Q: What does DFT-r2SCAN give for CoNi2Sb8 in P-1?
A: The calculated band gap E_g is 0.00 eV.

Q: What does evGW0@r²SCAN give for hexagonal SiGe in P-6m2 ((10-10) in-plane biaxial strain of -1.5%)?
A: The calculated band gap E_g is 0.82 eV.
Experiment gives Si0.5Ge0.5 (alloy, amorphous) an optical gap of 1.45 eV (film, hydrogenated a-Si,Ge:H, about 50 at.% Ge, glow discharge, Tauc plot).

Q: What does r²SCAN50 give for antiperovskite Ca3SnO in Pm-3m (at 0.5 GPa)?
A: The calculated band gap E_g is 2.40 eV.

Q: What does r²SCAN+rVV10 give for tetragonal NiCo6Ag in P4/mmm (pressure: 9 GPa)?
A: The calculated band gap E_g is 0.00 eV.

Task: estimate the PBEsol+D3(BJ) result for orthorhombic SnClF3 in Cmcm (pressure: 4 GPa).
Answer: calculated band gap E_g 1.40 eV

Task: estimate the DFT-HSE06 result for cubic CsRbNaYCl6 in F-43m ((001) in-plane biaxial strain of -2.4%).
Answer: calculated band gap E_g 6.49 eV

Task: estimate the r²SCAN+SOC result for tetragonal Hf2CrPt in P4/mmm.
Answer: calculated band gap E_g 0.00 eV

Task: estimate the BEEF-vdW result for tetragonal Ba2HfTaO6 in P4/mmm ((110) in-plane biaxial strain of -2%).
Answer: calculated band gap E_g 0.00 eV

Q: What does PBEsol+DMFT give for A15 Nb3Au ((111) in-plane biaxial strain of -3%)?
A: The calculated band gap E_g is 0.00 eV.
Experimentally, unstrained Nb3Au (Pm-3n) has a band gap of 0 eV (a metal, no gap).

Q: What does DFT-HSE06 give for monoclinic Ge2SnTe4 in C2/m?
A: The calculated band gap E_g is 0.00 eV.

Q: What does vdW-DF-C09 give for ZnAl2Se4 in R-3m (+2% biaxial strain in the (0001) plane)?
A: The calculated band gap E_g is 0.92 eV.
As measured, unstrained ZnAl2Se4 (I-4) has a band gap of 3.52 eV (13 K, optical energy gap).

Task: estimate the LDA (VWN) result for Mg4ZnGa in P4/mmm.
Answer: calculated band gap E_g 0.00 eV